With r2SCAN, we obtain for Co_{Ru} in filled skutterudite LaRu4P12 (1 in 8) a lattice parameter a of 8.055 angstrom, a ⟨d_NN⟩ (dopant site, 6-fold coordination) of 2.298 angstrom and a relative change in mean atomic volume of -1.111 %.

With r2SCAN, we obtain for TiTaSi2 (P-6m2) a lattice parameter a of 2.925 angstrom and a cell length c of 8.277 angstrom.

Calculations on IrNiGe2 (Pmn21) with MACE-MPA-0 (machine-learned potential) yield a Hill shear modulus of 61.15 GPa and an E_Hill of 161.5 GPa.

Calculations on the (110) surface of B2 IrAl (Pm-3m) (10.6 Å film) with PBEsol yield a work function of 5.1 eV.

With PBE+D3(BJ), we obtain for P substituting for S (site 2 of 2) in TiSnS2Se2 (P3m1) (25% P) a DOS within ~0.4 eV of E_F of 0.324 states/eV per atom.

Calculations on InGaSeTe (P3m1) with PBE+D3(BJ) yield a cell volume per atom of 29 Å^3/atom.

With vdW-DF, we obtain for MoVS4 (P-6m2) a DOS within ~0.4 eV of E_F of 0.254 states/eV per atom, a DOS spin polarization near E_F of -24.63 % and a maximum local spin moment of 0.880 Bohr magnetons.

Calculations on a freestanding sheet of 1T-stannic selenide (P-3m1) (2 layers) with HSE06 yield a theoretical energy gap of 1.3 eV. As measured, bulk SnSe2 (P-3m1) has a band gap of 1.2 eV (300 K, optical absorption).